When PdIrCo2Fe4 in P4/mmm is calculated with r²SCAN, the theoretical energy gap is 0.00 eV.
When PaRa2TlO6 in R-3 is calculated with r²SCAN, the theoretical energy gap is 3.04 eV.
We ran HSE06 on Ga3AlO6 in Cm and found that its theoretical energy gap is 4.61 eV. When Al0.5Ga1.5O3 (alloy, monoclinic beta, C2/m) is measured, the band gap is 5.15 eV (film, XPS energy loss onset).
When Ra2BaPoO6 in C2/m is calculated with HSE06, the theoretical energy gap is 3.42 eV.
We ran HSEsol on CdPbTl2Te4 in I-42m and found that its theoretical energy gap is 0.00 eV.
We ran HSE06 on ZrSc2S5 in C2/m and found that its theoretical energy gap is 1.88 eV.
When layered antiperovskite Li7O2Br3 in I4/mmm is calculated with r²SCAN, the theoretical energy gap is 5.24 eV.
We ran r²SCAN on RuU5N3 in P4/mmm and found that its theoretical energy gap is 0.00 eV.
We ran DD-r2SCANH with spin-orbit coupling on wurtz-stannite CdLi2SiS4 and found that its theoretical energy gap is 4.85 eV. Measurements on it find a band gap of 3.76 eV.
When RbZn2BO3Cl2 in R32 is calculated with HSE06, the theoretical energy gap is 5.61 eV. When it is measured, the optical gap is 6.26 eV (UV absorption).
When PbAuBa in P63/mmc is calculated with r²SCAN, the theoretical energy gap is 0.00 eV.
When Cs3ICl2 in P4/mmm is calculated with DD-r2SCANH with spin-orbit coupling, the theoretical energy gap is 6.11 eV.